## CoSbO$_{4}$ in I-4m2, biaxial ε$_{∥}$ = +0.8%, (100) plane
LDA results
remark: doubtful
magnetic moment: 0.12 μB per atom

## WTa$_{2}$Si$_{3}$C$_{6}$ in P3m1
PBE results
formation energy from the elements: 0.09 eV atom⁻¹

## Sn$_{2}$Hg in Fm-3m
LDA results
remark: doubtful
D(E) averaged from about 0.2 eV below to about 0.2 eV above E$_{F}$: 0.356 states/eV per atom
mean Fermi velocity ⟨v$_{F}$⟩: 7.349 10⁵ m/s

## TiTaMo4 in P2/m, +1.5% biaxial strain in the (001) plane, other dimensions held
LDA results
calculated E$_{gap}$: 0.00 eV

## CuSe$_{2}$O$_{5}$ in C2/c, biaxial ε$_{∥}$ = +1.5%, (010) plane
rev-vdW-DF2 results
remark: not the ground state
volume per atom: 14.1 Å³ per atom
measured: unstrained CuSe2O5 (C2/c): volume = 13.97 Å³/atom (292 K, diffraction)

## CdBeSi$_{2}$P$_{4}$ in I-4, under 8 GPa pressure
PET-OMat-S (machine-learned potential) results
volume per atom: 17.7 Å³ per atom

## B2 ZnY
PET-MAD-S 1.6 (machine-learned potential) results
remark: without LO-TO splitting
highest phonon wavenumber at q = 0 (without LO–TO splitting): 142 1/cm

## Sn$_{3}$TiS$_{4}$Se$_{4}$ in C2/m
PBEsol results
D(E) averaged from about 0.4 eV below to about 0.4 eV above E$_{F}$: 0.318 states/eV per atom

## Ge$_{9}$C in R3m
GFN1-xTB (tight binding) results
calculated E$_{gap}$: 0.00 eV

## AuCuSn2 in R3
LAK results
remark: doubtful: it includes the strain energy of another functional's geometry
formation energy from the elements: 0.06 eV atom⁻¹

## GaNi$_{4}$CuSe$_{8}$ in F-43m, biaxial ε$_{∥}$ = -0.75%, (110) plane
PBEsol results
calculated E$_{gap}$: 0.00 eV

## HfCo$_{3}$Rb$_{2}$F$_{12}$ in R-3m
r2SCAN results
largest local spin magnetic moment μ$_{spin}$: 2.750 μB

## ordered HgS$_{0.5}$Se$_{0.5}$ in P3m1
PBEsol results
length of lattice vector a: 4.254 angstrom
cell length c: 6.963 angstrom
density: 7.794 g/cm³
mean NN distance: 2.580 angstrom
shortest center-to-vertex distance in the S coordination polyhedron: 2.553 angstrom
longest S–neighbour distance in the first coordination sphere: 2.575 angstrom

## IrRu$_{3}$ in Pmm2, biaxial ε$_{∥}$ = +0.75%, (010) plane
rev-vdW-DF2 results
calculated E$_{gap}$: 0.00 eV

## Ag3Al3AuSb in Pmm2
PET-OMAD-S (machine-learned potential) results
remark: without LO-TO splitting
highest phonon wavenumber at q = 0 (without LO–TO splitting): 253 1/cm

## CrMoN2 in P3m1, P3m1 order with 12% unlike pairs
PBE results
remark: doubtful
D(E) averaged from about 0.4 eV below to about 0.4 eV above E$_{F}$: 0.593 states/eV per atom

## GeBi$_{2}$In$_{2}$S$_{7}$ in P-3m1
rev-vdW-DF2 results
calculated minimum direct energy gap: 0.921 eV

## NbKSe$_{2}$ in P6$_{3}$/mmc, biaxial ε$_{∥}$ = -3%, (0001) plane
PW91 results
calculated E$_{gap}$: 0.77 eV

## SnVSe$_{4}$, 2D sheet, ε$_{yy}$ = +2%, other strain components zero, y in-plane and ⊥ shortest lattice vector
PBE results
D(E) averaged from about 0.2 eV below to about 0.2 eV above E$_{F}$: 0.469 states/eV per atom

## AgCoMnGe in F-43m
PBEsol results
D(E) averaged from about 0.2 eV below to about 0.2 eV above E$_{F}$: 0.824 states/eV per atom
mean Fermi velocity ⟨v$_{F}$⟩: 3.478 10⁵ m/s
spin polarization near the Fermi level: -31.67 %
largest local spin magnetic moment μ$_{spin}$: 3.378 μB

## CaMnCO5 in Cm
r2SCAN results
largest local spin magnetic moment μ$_{spin}$: 3.320 μB

## Al$_{4}$Pd$_{4}$ZrSr in P4mm
rev-vdW-DF2 results
calculated E$_{gap}$: 0.00 eV

## MoIn$_{2}$O$_{6}$ in P4$_{2}$/mnm
PW91 results
calculated E$_{gap}$: 0.88 eV

## TiSnSi2O8 in P3
SevenNet-0 (machine-learned potential) results
volume per atom: 19.5 Å³ per atom

## ordered Sn$_{0.3}$Si$_{0.7}$ in R3m, biaxial ε$_{∥}$ = +0.75%, (0001) plane
PBEsol results
length of lattice vector a: 4.107 angstrom
cell length c: 49.95 angstrom
density: 3.773 g/cm³
mean NN distance: 2.463 angstrom
shortest center-to-vertex distance in the Sn coordination polyhedron: 2.549 angstrom
longest Sn–neighbour distance in the first coordination sphere: 2.601 angstrom

## CoFe$_{4}$ in Fmmm, under uniaxial strain of -1% in the [010] direction
PBE results
longest Co–neighbour distance in the first coordination sphere: 2.454 angstrom
average lateral strain: 0.283 %

## Rb$_{3}$Ge$_{3}$Br$_{2}$ClI$_{6}$ in Cm
PBE results
direction-averaged hole mass m$_{h}$ (harmonic mean): 0.050 m_0

## Ca2VRuO6 in P21/c
PBE+U results
volume per atom: 11.4 Å³ per atom

## ordered ZnS$_{0.25}$Se$_{0.75}$ in Pm
PBEsol results
remark: doubtful: it relaxed to a cell whose proportions differ from the given one's by over 8%
volume per atom: 21.5 Å³ per atom

## α-Ga$_{2}$O$_{3}$ in R-3c
PET-OMat-S (machine-learned potential) results
volume per atom: 10.1 Å³ per atom
measured: Ga2O3 (C2/m): volume = 10.44 Å³/atom (273 K, diffraction)

## CrWTaP$_{3}$ in P3m1
r2SCAN results
calculated E$_{gap}$: 0.00 eV

## MoReS3Se in P3m1, +1.2% biaxial strain in the (0001) plane
PBE+D3(BJ) results
magnetic moment: 0.05 μB per atom